Computed values

Q: What does HSEsol give for the Br1 I1 Pb1(0 0 1) surface [Pnma, No. 62] (10.6 Å film)?
A: The E_vac − E_CBM is 4.1 eV.

Experiment gives InSe (layered, R3m) an electron affinity of 4.45 eV (few layers).
Q: What does r2SCAN+rVV10 give for a 2D form of β-InSe (2 layers)?
A: The E_vac − E_CBM is 4.4 eV.

Task: estimate the LDA result for a sheet of In5Ga3Te2Se6 [Cm] (1 layer).
Answer: E_vac − E_CBM 4.4 eV

Q: What does vdW-DF2 give for the Cd1 S3 Zn2(11-20) surface [R3m, No. 160] (3.9 Å film)?
A: The E_vac − E_CBM is 4.1 eV.

Q: What does TASK give for the (100) surface of Mg2AgGaS4 [I-42m] (11.4 Å film)?
A: The E_vac − E_CBM is 3.8 eV.

Q: What does HSE06 give for a neutral missing Po atom in a sheet of Br1 Po1 Rh1 (36-atom cell) (remark: doubtful)?
A: The E_vac − E_CBM is 3.9 eV.

Task: estimate the MS-B86bl result for the ordered In0.25Al0.75As0.5Sb0.5(11-20) surface [P3m1, No. 156] (6.4 Å film).
Answer: E_vac − E_CBM 4.3 eV

Task: estimate the HSEsol result for the F6 Mg2 Sr1(11-20) surface [P-31m, No. 162] (5.2 Å film).
Answer: E_vac − E_CBM 1.7 eV

Q: What does r2SCAN+D3(BJ)-ATM give for a 2D form of ordered Hf0.8Zr0.2Se2 [C2/m, No. 12] (1 layer)?
A: The E_vac − E_CBM is 5.0 eV.

Task: estimate the HISS result for the Na1 S2 Sc1(11-20) surface [R-3m, No. 166] (3.7 Å film).
Answer: E_vac − E_CBM 2.5 eV

Q: What does HSE06 give for the ordered Rb0.2Na0.8I(1 0 0) surface [C2/m, No. 12] (13.4 Å film)?
A: The E_vac − E_CBM is 2.4 eV.

Task: estimate the BEEF-vdW result for a 2D form of Bi2 Pb1 S4 [R-3m, No. 166] (1 layer).
Answer: E_vac − E_CBM 5.5 eV

Task: estimate the r2SCAN result for the (110) surface of La2AuP2O [C2/m] (4.0 Å film).
Answer: E_vac − E_CBM 2.6 eV

Q: What does PBEsol give for the (100) surface of CaTiF6 [C2/m] (4.1 Å film)?
A: The E_vac − E_CBM is 4.4 eV.

Task: estimate the HSE06 result for the ordered In0.5Ga0.5As0.5Sb0.5(1 1 0) surface [P2221, No. 17] (4.3 Å film).
Answer: E_vac − E_CBM 3.6 eV

Task: estimate the HSE06 result for the Ga1 Na1 Si1(11-20) surface [P63/mmc, No. 194] (4.1 Å film).
Answer: E_vac − E_CBM 2.4 eV

Q: What does PBEsol give for the F6 Sr1 Zn2(0 1 0) surface [C2/m, No. 12] (6.0 Å film)?
A: The E_vac − E_CBM is 2.7 eV.

Q: What does PBEsol give for the (100) surface of CaFeO3 [Pnma] (5.3 Å film)?
A: The E_vac − E_CBM is 5.4 eV.

Task: estimate the r2SCAN+rVV10 result for the (001) surface of monoclinic LaTaO4 [P21/c] (11.5 Å film).
Answer: E_vac − E_CBM 1.6 eV

Task: estimate the r2SCAN result for the H1 Lu1 O1 Se1(0 1 0) surface [P21/m, No. 11] (3.9 Å film).
Answer: E_vac − E_CBM 1.8 eV

Q: What does TASK give for the (010) surface of RbNbS3 [Cmc21] (18.2 Å film)?
A: The E_vac − E_CBM is 4.5 eV.

Q: What does HSE06 give for the (001) surface of MgHgO2 [C2/c] (5.3 Å film)?
A: The E_vac − E_CBM is 2.7 eV.

Q: What does HSE06+D3 give for a 2D form of Bi1 F1 S1 [P3m1, No. 156] (1 layer) (remark: doubtful)?
A: The E_vac − E_CBM is 4.8 eV.

Q: What does HISS give for a neutral Te vacancy in a sheet of PtTeCl2 (32-atom cell) (remark: doubtful)?
A: The E_vac − E_CBM is 5.0 eV.